crystal  space group  case  method  remark  result  measured
rhombohedral Li₂MoO₆Zr  No. 146  -  PBE+rVV10L  -  hole eff. mass (directional harmonic avg.) 2.030 m0  -
monoclinic O₈ScTa₂Y  No. 3  -  DFT (LDA)  -  calculated electronic band gap 4.00 eV  -
monoclinic O₈TiV₂W  No. 6  cell parameters taken from Hf₂WTiO₈  LDA+U  -  magnetic moment 0.30 μB/atom  -
orthorhombic AsGa₂Rh₅  No. 55  +1.5% biaxial strain in (100), no Poisson relaxation  DFT-PBEsol  -  average nearest-neighbor distance 2.477 Å; d_min(Ga–first shell) 2.483 Å; largest Ga–ligand distance in the first coordination shell 2.978 Å  -
TaSe₂ (tantalum(IV) selenide)  -  freestanding sheet  DFT-PBEsol  without LO-TO splitting  highest phonon wavenumber at q = 0 (without LO–TO splitting) 259 cm^-1  -
S₆SnTiZr  -  freestanding sheet  DFT-PBE  -  EA 5.92 eV  -
cubic Ba₂FeO₆W  No. 225  (001) biaxial strain, ε = -1%  DFT-PBEsol  -  volume 13.0 Å^3/atom  unstrained Ba2FeO6W (Fm-3m): volume = 13.46 Å³/atom (diffraction)
Si5Ge11  P3m1  -  DFT-PBEsol  -  heat of formation 0.03 eV atom⁻¹  -